First-principles data

## WTiO₅ (space group Cc), (100) in-plane biaxial strain of +1.6%
PET-MAD-S 1.6 (machine-learned potential) results
V/N: 11.7 A^3/atom

## Ta2NbN3 (space group P3)
MACE-MPA-0 (machine-learned potential) results
E_f: -1.02 eV/atom

## ordered Hf₀.₂₅Zr₀.₇₅O₂ (space group Immm)
PBE results
density: 6.182 g/cm³
average nearest-neighbor distance: 2.106 Å
lattice parameter a: 6.511 Å
lattice parameter b: 6.915 Å
c: 6.922 Å
average Zr-site bond length (6 nearest neighbors): 2.116 Å

## AgF (space group Fm-3m), on the lattice of NaF
LDA results
remark: doubtful
average DOS within approximately ±0.2 eV of the Fermi level: 0.286 states/eV per atom

## PtCo3SnS2 (space group R-3m)
PBEsol results
lattice parameter a: 5.171 Å
c: 13.08 Å
density: 9.120 g/cm³
average nearest-neighbor distance: 2.267 Å

## hexagonal K₃Sb
HSE06 results
computed band gap Eg: 0.94 eV
measured: band gap = 1.1 eV (hexagonal, Na3As type, n-type)

## SnCoCu₂S₄ (space group Fmm2)
mBJ results
net magnetization: 0.00 μB per atom

## V₂AlO₄ (space group Fd3̄m)
LAK results
average DOS within approximately ±0.4 eV of the Fermi level: 0.440 states/eV per atom
spin polarization near EF: 99.97 %
max. atomic spin moment ms: 2.241 μ_B

## SnSiO4 (space group P21), +1% biaxial strain in the (010) plane
SevenNet-l3i5+D3(BJ) (machine-learned potential) results
elastic strain energy: 0.525 meV/atom
⟨σ∥⟩ (tension positive): 0.570 GPa

## CsBr (space group P6₃/mmc)
r²SCAN+D3(BJ) results
energy relative to the rock-salt phase: 77.74 meV/atom

## FeB-type TiSi (space group Pnma), -1.5% uniaxial strain along [001]
PBE results
lattice parameter a: 6.562 Å
lattice parameter b: 3.655 Å
c: 4.932 Å
density: 4.264 g/cm³
average nearest-neighbor distance: 2.472 Å
distance from silicon to the closest atom in its first coordination shell: 2.401 Å
measured: TiSi (Pnma): a = 6.55, b = 3.64, c = 4.99 Å (published cell of synthetic TiSi, on the paper's own axes); unstrained TiSi (Pnma): density = 4.32 g/cm³ (X-ray)

## Mo₂V₂O₁₁ (space group R3̄m), -1.5% [0001] uniaxial strain, lateral dimensions fixed
PBE+D3(BJ) results
average nearest-neighbor distance: 1.772 Å
distance from vanadium to the closest atom in its first coordination shell: 1.803 Å
distance from vanadium to the furthest atom in its first coordination sphere: 1.925 Å

## ordered Hf₀.₄Zr₀.₆S₂, sheet, +1.2% in-plane biaxial strain
PBE results
lowest zone-center optical phonon frequency (negative if imaginary): 27.69 cm^-1

## ZnCd₂BeSe₄ (space group Pm)
HSE06@PBE results
computed band gap Eg: 1.74 eV

## MoV₂HfN₄ (space group P2/m), (001) in-plane biaxial strain of -1.6%
PBE results
distance from vanadium to the furthest atom in its first coordination sphere: 2.187 Å
lattice strain Δd/d0 of the (001) planes: 0.771 %

## Al₄NbTi (space group Amm2)
PW91 results
average DOS within approximately ±0.2 eV of the Fermi level: 0.640 states/eV per atom

## ZnGeN2 (space group R3m), -2% uniaxial strain along [0001]
PBEsol results
lowest zone-center optical phonon frequency (negative if imaginary): 119.1 cm^-1

## MgBe₃O₄ (space group I4̄2m), (100) in-plane biaxial strain of -0.5%
MACE-MPA-0 (machine-learned potential) results
V/N: 8.1 A^3/atom

## Fe (space group Fm3̄m)
SevenNet-l3i5 (machine-learned potential) results
Hill shear modulus: 68.88 GPa
Young's modulus (Voigt–Reuss–Hill average): 174.2 GPa
elastic stiffness constant C11: 139.9 GPa
elastic stiffness constant C12: 115.0 GPa
elastic stiffness constant C44: 174.4 GPa
Poisson's ratio (Hill): 0.264
measured: Fe (Im-3m): shear modulus = 81.6 GPa (293 K), Young's modulus = 211 GPa (electrolytic iron), Poisson's ratio = 0.293 (293 K, soft)

## Sn₄Cu₂AuAg (space group P3m1)
SevenNet-l3i5 (machine-learned potential) results
E_f: -0.05 eV/atom

## WMoSe2Te2 (space group P3m1)
rev-vdW-DF2 results
V/N: 22.9 A^3/atom

## 3C-SiC (space group F-43m), -3% uniaxial strain along [110]
Vashishta (force field) results
remark: without LO-TO splitting
top zone-centre optical mode: 938 cm^-1
measured: unstrained SiC (3C (zinc blende), F-43m): highest zone-centre phonon = 797.5 cm⁻¹ (292 K, FTIR reflectance)

## half-Heusler FeNbSb, [001]–[110] shear strain: +6.75%
PBEsol+U results
lowest zone-center optical phonon frequency (negative if imaginary): 204.4 cm^-1

## VTaC₂ (space group P6̄m2)
PBE results
density: 8.806 g/cm³
average nearest-neighbor distance: 2.085 Å
lattice parameter a: 3.612 Å
c: 4.272 Å
average V-site bond length (5 nearest neighbors): 2.106 Å